First-principles data

Formula	Symmetry	Method	Remark	Result	measured
Mo₂Si₈TaW	I-4m2, tetragonal	PET-OMAD-S (machine-learned potential)	-	G_Hill 150.6 GPa; VRH Young's modulus 360.2 GPa; C11 406.2 GPa; C12 61.21 GPa; C13 101.0 GPa; C33 445.3 GPa	-
S₅SeSn₃	Cm, monoclinic	PET-OMat-S+D3(BJ) (machine-learned potential)	-	G_Hill 19.43 GPa; VRH Young's modulus 49.14 GPa; Poisson's ratio (Voigt–Reuss–Hill average) 0.265	-
ordered Sn₀.₆Si₀.₄	R3m, rhombohedral	MACE-MPA-0 (machine-learned potential)	-	G_Hill 18.12 GPa; VRH Young's modulus 49.09 GPa; C11 83.79 GPa; C12 45.79 GPa; C13 39.42 GPa; C33 89.04 GPa	-
GaSBr	Pmmn	PBE+D3(BJ)	-	G_Hill 20.47 GPa; VRH Young's modulus 49.19 GPa; Poisson's ratio (Voigt–Reuss–Hill average) 0.202	-
MgSnCSe	R3m	MACE-MPA-0 (machine-learned potential)	-	G_Hill 16.67 GPa; VRH Young's modulus 45.32 GPa; C11 92.19 GPa; C12 33.34 GPa; C13 25.30 GPa; C33 136.5 GPa	-
Al₇As₃P₄	Cm, monoclinic	GFN1-xTB (tight binding)	-	G_Hill 34.13 GPa; VRH Young's modulus 87.92 GPa	-
Ge5HfN8	Pm	PET-MAD-S 1.6 (machine-learned potential)	-	G_Hill 33.32 GPa; VRH Young's modulus 93.67 GPa	-
Al₂In₂N₅Y	Cm, monoclinic	PET-OMAD-S+D3(BJ) (machine-learned potential)	-	G_Hill 51.66 GPa; VRH Young's modulus 139.2 GPa; Poisson's ratio (Voigt–Reuss–Hill average) 0.347; speed of sound (longitudinal, polycrystalline) 6.342 km/s; speed of sound (shear waves, polycrystal) 3.067 km/s; θD from the mean sound velocity 432.3 K	-
ordered CdSe₀.₅Te₀.₅	R3m, rhombohedral	PET-OMat-S (machine-learned potential)	-	G_Hill 13.78 GPa; VRH Young's modulus 37.04 GPa; C11 62.36 GPa; C12 29.96 GPa; C13 26.20 GPa; C33 65.76 GPa	-
ordered HgS₀.₅Se₀.₅	R3m, rhombohedral	LDA	doubtful	G_Hill 14.91 GPa; VRH Young's modulus 41.38 GPa; C11 86.95 GPa; C12 50.91 GPa; C13 45.76 GPa; C33 95.21 GPa	-
N₈Si₅Zr	I-4, tetragonal	GFN1-xTB (tight binding)	doubtful: the cell is unstable against strain in DFT	G_Hill 59.33 GPa; VRH Young's modulus 161.5 GPa; C11 249.4 GPa; C12 183.9 GPa; C13 160.9 GPa; C33 241.9 GPa	-
rocksalt MnS	-	PET-OMat-S (machine-learned potential)	not the ground state	G_Hill 51.69 GPa; VRH Young's modulus 121.5 GPa; C11 149.4 GPa; C12 18.93 GPa; C44 44.21 GPa; Poisson's ratio (Voigt–Reuss–Hill average) 0.175	C11 = 143 GPa (NaCl structure), C12 = 74 GPa (NaCl structure), C44 = 52 GPa (NaCl structure)
As₂B₇N₂P₃	Imm2, orthorhombic	PBEsol	-	G_Hill 153.5 GPa; VRH Young's modulus 361.2 GPa; Poisson's ratio (Voigt–Reuss–Hill average) 0.177; empirically predicted hardness HV 23.18 GPa; speed of sound (longitudinal, polycrystalline) 9.934 km/s; speed of sound (shear waves, polycrystal) 6.226 km/s	-
CoMn₃Ni₈	P4/mmm, tetragonal	MEAM (force field)	-	G_Hill 71.86 GPa; VRH Young's modulus 189.9 GPa; C11 240.3 GPa; C12 143.2 GPa; C13 145.3 GPa; C33 244.8 GPa	-
Al₂N₄ScY	R-3m, rhombohedral	PET-OMAD-S+D3(BJ) (machine-learned potential)	-	G_Hill 141.9 GPa; VRH Young's modulus 349.5 GPa; C11 424.9 GPa; C12 141.6 GPa; C13 84.10 GPa; C33 479.5 GPa	-
KI	Fm-3m	PBEsol	-	G_Hill 6.15 GPa; VRH Young's modulus 15.79 GPa; C11 29.73 GPa; C12 3.49 GPa; C44 3.50 GPa	shear modulus = 6 GPa, Young's modulus = 14 GPa, C11 = 27.6 GPa (295 K), C12 = 4.3 GPa (cubic, single crystal, 298 K), C44 = 3.7 GPa (295 K)
Au	-	MACE-MPA-0 (machine-learned potential)	-	G_Hill 19.48 GPa; VRH Young's modulus 55.75 GPa; C11 150.9 GPa; C12 127.2 GPa; C44 27.16 GPa; Poisson's ratio (Voigt–Reuss–Hill average) 0.431	shear modulus = 29 GPa, Young's modulus = 78 GPa (293 K), C11 = 191 GPa (cubic, single crystal, 298 K, adiabatic), C12 = 163 GPa (single crystal, 300 K), C44 = 42 GPa (fcc, 298 K), Poisson's ratio = 0.42 (fcc)
Si₄Ta₂TiV	Pmm2, orthorhombic	PET-OMAD-S (machine-learned potential)	-	G_Hill 60.27 GPa; VRH Young's modulus 162.0 GPa; Poisson's ratio (Voigt–Reuss–Hill average) 0.344; speed of sound (longitudinal, polycrystalline) 5.581 km/s; speed of sound (shear waves, polycrystal) 2.723 km/s; θD from the mean sound velocity 372.3 K	-
PdPtSi	P-62m	PET-OMat-S (machine-learned potential)	-	G_Hill 52.11 GPa; VRH Young's modulus 143.2 GPa; C11 268.1 GPa; C12 189.0 GPa; C13 153.2 GPa; C33 207.8 GPa	-
In₇P₃Sb₄	R3m, rhombohedral	PET-MAD-S 1.6+D3(BJ) (machine-learned potential)	-	G_Hill 22.82 GPa; VRH Young's modulus 59.67 GPa; C11 85.18 GPa; C12 35.17 GPa; C13 31.86 GPa; C33 97.52 GPa	-
Sr2HfRuO6	C2/m	MACE-MPA-0 (machine-learned potential)	-	G_Hill 53.47 GPa; VRH Young's modulus 144.0 GPa; Poisson's ratio (Voigt–Reuss–Hill average) 0.347; speed of sound (longitudinal, polycrystalline) 5.753 km/s; speed of sound (shear waves, polycrystal) 2.785 km/s; θD from the mean sound velocity 393.6 K	-
IrNiGe	Pmn21	PET-OMat-S (machine-learned potential)	-	G_Hill 50.25 GPa; VRH Young's modulus 138.9 GPa; Poisson's ratio (Voigt–Reuss–Hill average) 0.383; speed of sound (longitudinal, polycrystalline) 4.466 km/s; speed of sound (shear waves, polycrystal) 1.948 km/s; θD from the mean sound velocity 274.9 K	-
GaSb	-	PBEsol	-	G_Hill 30.36 GPa; VRH Young's modulus 75.90 GPa; C11 79.67 GPa; C12 36.06 GPa; C44 37.90 GPa; Poisson's ratio (Voigt–Reuss–Hill average) 0.250	shear modulus = 34.2 GPa (isotropic average of measured elastic constants), Young's modulus = 88 GPa (zincblende, isotropic polycrystal average), C11 = 88.5 GPa (ZnS type, single crystal, adiabatic), C12 = 40.4 GPa (single crystal, 298 K, adiabatic), C44 = 43.24 GPa (single crystal, 293 K, ultrasonic), Poisson's ratio = 0.31 (zincblende)
O₃W	Pm-3m, cubic	r²SCAN	-	G_Hill 138.0 GPa; VRH Young's modulus 350.9 GPa; total-energy difference E − E_P4/ncc 39.95 meV/atom; Poisson's ratio (Voigt–Reuss–Hill average) 0.272; speed of sound (longitudinal, polycrystalline) 7.910 km/s	-
Pb5CdTe6	C2/m	PET-MAD-S 1.6 (machine-learned potential)	-	G_Hill 18.61 GPa; VRH Young's modulus 48.19 GPa; Poisson's ratio (Voigt–Reuss–Hill average) 0.295; speed of sound (longitudinal, polycrystalline) 2.861 km/s; speed of sound (shear waves, polycrystal) 1.543 km/s; θD from the mean sound velocity 158.5 K	-
ordered Hf₁.₅Ti₀.₅N	Amm2, orthorhombic	MACE-MPA-0 (machine-learned potential)	-	G_Hill 56.00 GPa; VRH Young's modulus 154.3 GPa	-
Fe8Co7Pt	P4/mmm	SevenNet-l3i5 (machine-learned potential)	-	G_Hill 52.05 GPa; VRH Young's modulus 133.5 GPa; C11 100.1 GPa; C12 86.85 GPa; C13 108.5 GPa; C33 214.2 GPa	-
hexagonal CdSe	-	MACE-MPA-0 (machine-learned potential)	-	G_Hill 13.09 GPa; VRH Young's modulus 35.34 GPa; C11 57.36 GPa; C12 33.33 GPa; C13 25.84 GPa; C33 68.60 GPa	shear modulus = 15.3 GPa, Young's modulus = 41 GPa (polycrystal, 298 K), C11 = 74.1 GPa (hexagonal, single crystal, 298 K), C12 = 45.2 GPa (hexagonal, single crystal, constant electric field), C13 = 39.3 GPa (hexagonal, single crystal, constant electric field), C33 = 84.51 GPa (single crystal, 298 K)
As₂W	P6₃/mmc, hexagonal	MACE-MPA-0 (machine-learned potential)	-	G_Hill 33.99 GPa; VRH Young's modulus 93.05 GPa; C11 173.4 GPa; C12 43.06 GPa; C13 105.9 GPa; C33 300.4 GPa	-
CoFe₇Pt₈	Cmmm, orthorhombic	SevenNet-0 (machine-learned potential)	-	G_Hill 59.47 GPa; VRH Young's modulus 161.5 GPa; Poisson's ratio (Voigt–Reuss–Hill average) 0.358; speed of sound (longitudinal, polycrystalline) 4.224 km/s; speed of sound (shear waves, polycrystal) 1.987 km/s; θD from the mean sound velocity 277.2 K	-
cubic perovskite HfO₃Pb	-	PW91	-	G_Hill 86.13 GPa; VRH Young's modulus 220.4 GPa; C11 322.0 GPa; C12 88.93 GPa; C44 70.24 GPa	-
ordered MoSSe₀.₇₅Te₀.₂₅	P3m1, trigonal	PET-OMAD-S+D3(BJ) (machine-learned potential)	-	G_Hill 46.45 GPa; VRH Young's modulus 115.5 GPa; C11 209.2 GPa; C12 59.73 GPa; C13 25.83 GPa; C33 95.32 GPa	-